First-principles data

- monoclinic C10H15N5O4 [P2_1]: hybrid DFT (HSE06) calculated energy gap 4.27 eV
- orthorhombic Ba2OS [Pnma]: r2SCAN+rVV10 (remark: elastically unstable) mass density 4.51 g/cc
- ε-Cu3Sb: DFT (r2SCAN) elastic stiffness constant C44 20.5 GPa, elastic stiffness constant C55 26.3 GPa, elastic stiffness constant C66 55.2 GPa
- monoclinic YbBrCl2 [C2/m]: r2SCAN+rVV10 mean Bader atomic volume of ytterbium 14.0 Å3, mean Bader atomic volume of bromine 39.0 Å3, mean Bader atomic volume of chlorine 32.6 Å3
- monoclinic BiNa2AtO6 [P2_1/c]: DFT (r2SCAN) mean Bader effective charge QB of Na 0.88 e, mean Bader effective charge QB of Bi 2.60 e, mean Bader effective charge QB of At 2.85 e, mean Bader effective charge QB of O -1.20 e
- monoclinic ScNa3Sb2Te6 [C2/m]: r2SCAN+rVV10 energy above hull (E_hull) 0.0 meV atom⁻¹, E_coh 3.18 eV per atom, mass density 5.13 g/cc, ΔEf with SOC -0.815 eV per atom
- tetragonal Ag2CaSr [P4/mmm]: DFT (r2SCAN) density of states at the Fermi level 0.78 per eV per atom
- C12H8O3S [P-1]: r2SCAN+rVV10 mean Bader effective charge QB of C 0.04 e, mean Bader effective charge QB of H 0.09 e, mean Bader effective charge QB of O -1.31 e, mean Bader effective charge QB of S 2.68 e
- rhombohedral Bi2Se3 [R-3m]: r2SCAN+rVV10 ratio of bulk to shear moduli (K/G) 1.64, longitudinal elastic wave velocity (vl) 2.85 km s⁻¹, speed of sound (transverse waves) 1.65 km s⁻¹, Debye velocity 1.83 km s⁻¹, Debye temperature TD 177 K, minimal lattice thermal conductivity (k_min) 0.36 W/m-K; vs experiment: Debye temperature = 182 K (calorimetric, low-temperature specific heat)
- monoclinic BaGeSe3 [P2_1/c]: r2SCAN+rVV10 electron density-of-states effective mass 2.9 mₑ, Nc at room temperature 1.2e+20 per cm³, splitting between the lowest and second-lowest conduction bands 0.06 eV, mh* 1.1 mₑ, mdh* 2.6 mₑ, effective DOS Nv (T = 300 K) 1e+20 per cm³
- trigonal NpHgS2 [P-3m1]: r2SCAN+rVV10 net spin moment 0.75 μB/atom
- Mn2VGa [P4/mmm]: DFT (r2SCAN) local magnetic moment on Mn 3.30 μB, local magnetic moment on V -2.12 μB, local magnetic moment on Ga -0.07 μB; vs experiment: Mn2VGa (Fm-3m): ordered moment = 1.28 μB (for Mn, with roughly 8% anti-site disorder, at 6 K, by neutron diffraction), ordered moment = 0.7 μB (for V, with roughly 8% anti-site disorder, at 6 K, by neutron diffraction)
- KVO(PO4) [Pna21]: r2SCAN+U depth of the other spin channel's band edge below the valence band maximum 1.39 eV, E_CBM(opposite spin) − E_CBM 0.82 eV
- monoclinic Ga2RuLa [P2_1/m]: DFT (r2SCAN) lightness in the CIE L*a*b* color space 78, CIELAB a* -1, CIELAB yellow-blue coordinate b* 3, colour coordinate C* (CIELAB) 4
- orthorhombic CuCo3Ti4 [Pmmm]: DFT (r2SCAN) heat of formation -0.31 eV per atom
- monoclinic TcLaO4Br [C2/m]: DFT (r2SCAN) closest Tc–O contact distance 1.72 Å, closest La–O contact distance 2.44 Å, closest La–Br contact distance 3.02 Å